Calculated properties

half-Heusler AlGeLi
functional: LDA
electronic density of states near the Fermi level (within about 0.2 eV): 0.030 states/eV per atom

ordered Mg$_{0.75}$Zn$_{0.25}$O in Cm
functional: PBEsol
average nearest-neighbor distance around Zn (CN = 4): 1.988 angstrom
average nearest-neighbor distance around Mg (CN = 4): 1.974 angstrom

C in Fd-3m, -2% biaxial strain in the (001) plane
functional: PBE+D3(BJ)
average volume per atom: 5.5 Å³ per atom
experimental value: unstrained C (Fd-3m): volume 5.67 Å³/atom (323 K, diffraction)

ordered Ga$_{0.5}$Al$_{0.5}$Sb in P-4m2
functional: PBE+D3
average volume per atom: 29.5 Å³ per atom

MoVC2 in P-3m1
functional: LDA
average volume per atom: 9.5 Å³ per atom

antifluorite Na$_{2}$Se in Fm-3m
functional: PBEsol
κ$_{l}$,avg (300 K): 4.209 W/m·K
direction-averaged lattice contribution to the thermal conductivity at room temperature with every element isotopically pure: 4.254 W/m·K

B$_{2}$PSb in R3m
functional: PBEsol on HSE06 bands + spin-orbit coupling
remark: doubtful
300 K hole mobility μ$_{p}$, avg. over crystal directions: 2288 cm²/(V s)
μ$_{h}$ (⊥ c, 300 K): 2959 cm²/(V s)
300 K hole mobility along the crystallographic c axis: 947.2 cm²/(V s)
300 K average hole mobility in the plane of the applied strain: 2959 cm²/(V s)
out-of-plane hole mobility at room temperature (normal to the strain plane): 947.2 cm²/(V s)

Nb2Mo in P-3m1
functional: PBEsol
electronic density of states near the Fermi level (within about 0.2 eV): 0.847 states/eV per atom
mean Fermi speed: 5.587 10⁵ m/s
G$_{Hill}$: 56.64 GPa
Young's modulus (Voigt–Reuss–Hill average): 156.0 GPa
elastic constant C$_{11}$: 293.6 GPa
elastic constant C$_{12}$: 162.3 GPa

WC-type NV in P-6m2
functional: PBEsol
remark: without LO-TO splitting
maximum zone-center phonon frequency (no LO-TO splitting): 611 1/cm

AuLaSn in P6$_{3}$mc
functional: r2SCAN
remark: doubtful
electronic density of states near the Fermi level (within about 0.2 eV): 0.130 states/eV per atom

AlBP2 in P-4m2, +2% uniaxial strain along [100]
functional: PBEsol
c-axis lattice parameter: 5.182 angstrom
mass per unit volume: 2.607 g/cm3
average nearest-neighbor distance ⟨d$_{NN}$⟩: 2.115 angstrom
shortest B–neighbor distance in the first coordination shell: 2.042 angstrom
longest B bond length in the first coordination shell: 2.066 angstrom
average lateral strain: -0.348 %

FeTi in Pm-3m, lattice fixed to that of TiRe
functional: PBEsol
elastic constant C$_{44}$: 44.15 GPa
maximum spin magnetic moment on a single atom: 0.000 μB
Poisson's ratio (Hill): 0.228
longitudinal wave speed c$_{L}$ in a polycrystal: 5.537 km/s
polycrystalline transverse sound velocity: 3.287 km/s
Debye temperature from elastic wave velocities: 443.0 K
experimental value: unstrained FeTi (B2 (CsCl type), Pm-3m): C44 74.9 GPa (ultrasonic resonance and velocity); unstrained FeTi (CsCl type, Pm-3m): Debye temperature 529 K (Mossbauer lattice temperature from 78-295 K slope, bare Fe atom mass assumed, 57Fe Mossbauer recoil-free fraction)

CaHgTe$_{3}$Zn in P3m1
functional: HSE06@PBE
calculated minimum direct energy gap: 1.171 eV

C$_{3}$MoW$_{2}$ in P-6m2
functional: PBEsol
elastic constant C$_{33}$: 955.6 GPa
elastic constant C$_{44}$: 304.6 GPa
orientationally averaged unscreened plasma frequency: 3.635 eV
ω$_{p}$ (basal plane): 3.759 eV
bare c-axis plasma frequency ω$_{p}$,c: 3.375 eV
direction-averaged ρλ: 21.01 10⁻¹⁶ Ω m²

aurostibite (AuSb$_{2}$), 4 GPa
functional: PET-OMAD-S (machine-learned potential)
remark: without LO-TO splitting
maximum zone-center phonon frequency (no LO-TO splitting): 175 1/cm

AlH3 in R-3c, at 15 GPa
functional: PBEsol
average volume per atom: 6.4 Å³ per atom
experimental value: AlH3 (Pnnm) at ambient pressure: volume 9.52 Å³/atom (293 K, diffraction)

CoCuIn$_{2}$ in Fm-3m
functional: PBEsol
heat of formation: 0.12 eV atom⁻¹

AlCNbW in P6$_{3}$mc
functional: PBE
electronic density of states near the Fermi level (within about 0.2 eV): 0.415 states/eV per atom

wurtzite BN, 10 GPa
functional: GFN1-xTB (tight binding)
hole effective mass m$_{h}$* harmonically averaged over directions: 0.973 m0

α-Li$_{2}$O
functional: PBEsol
effective mass of electrons: 0.51 m0

W
functional: r2SCAN
electronic density of states near the Fermi level (within about 0.4 eV): 0.424 states/eV per atom

CCaN$_{2}$ in R-3m, 4 GPa
functional: PBE
calculated band gap E$_{g}$: 3.74 eV

Ti3Pt in Pm-3n
functional: PBEsol
Poisson's ratio (Hill): 0.334
longitudinal wave speed c$_{L}$ in a polycrystal: 5.326 km/s
polycrystalline transverse sound velocity: 2.662 km/s
Debye temperature from elastic wave velocities: 357.2 K

WTiC in I-4m2
functional: PET-OMAD-S (machine-learned potential)
heat of formation: -0.41 eV atom⁻¹

alpha-quartz O$_{2}$Si in P3$_{1}$21, +1% equibiaxial strain in (0001)
functional: PBEsol
remark: without LO-TO splitting
maximum zone-center phonon frequency (no LO-TO splitting): 1143 1/cm
experimental value: unstrained O2Si (P3221): highest zone-centre phonon 1157 cm⁻¹ (1.5 K, infrared reflectivity fit)

antifluorite Mg$_{2}$Sn in Fm-3m, 1 GPa
functional: r2SCAN
lowest q = 0 optical phonon frequency ν$_{opt}$ (minus sign if imaginary): 200.8 1/cm

rock-salt HfC in Fm-3m
functional: PBEsol
bulk resistivity at room temperature: 13.4 uOhm cm
experimental value: resistivity 40 μΩ cm (cubic, 293 K)

ordered In$_{0.5}$Sc$_{0.5}$N in P-4m2, lattice fixed to that of InGaN$_{2}$
functional: PW91+SOC
calculated minimum direct energy gap: 2.345 eV

La$_{2}$STe$_{2}$ in P-3m1
functional: r2SCAN
average volume per atom: 37.3 Å³ per atom

AuGa$_{2}$ in Fm-3m
functional: PBE
average volume per atom: 19.9 Å³ per atom
experimental value: volume 18.57 Å³/atom (diffraction)

galena (PbS)
functional: HSE06
calculated band gap E$_{g}$: 0.79 eV
experimental value: band gap 0.41 eV (cubic, 298 K)

rhombohedral GeTe, -1% equibiaxial strain in (0001)
functional: PBEsol
elastic constant C$_{33}$: 56.52 GPa
elastic constant C$_{44}$: 45.58 GPa
strain energy: 1.729 meV/atom
average in-plane stress (tensile positive): -1.052 GPa
Poisson's ratio (Hill): 0.196
longitudinal wave speed c$_{L}$ in a polycrystal: 3.792 km/s
experimental value: unstrained GeTe (R3m): Poisson's ratio 0.27 (resonant ultrasound spectroscopy at room temperature), longitudinal speed of sound 3437 m/s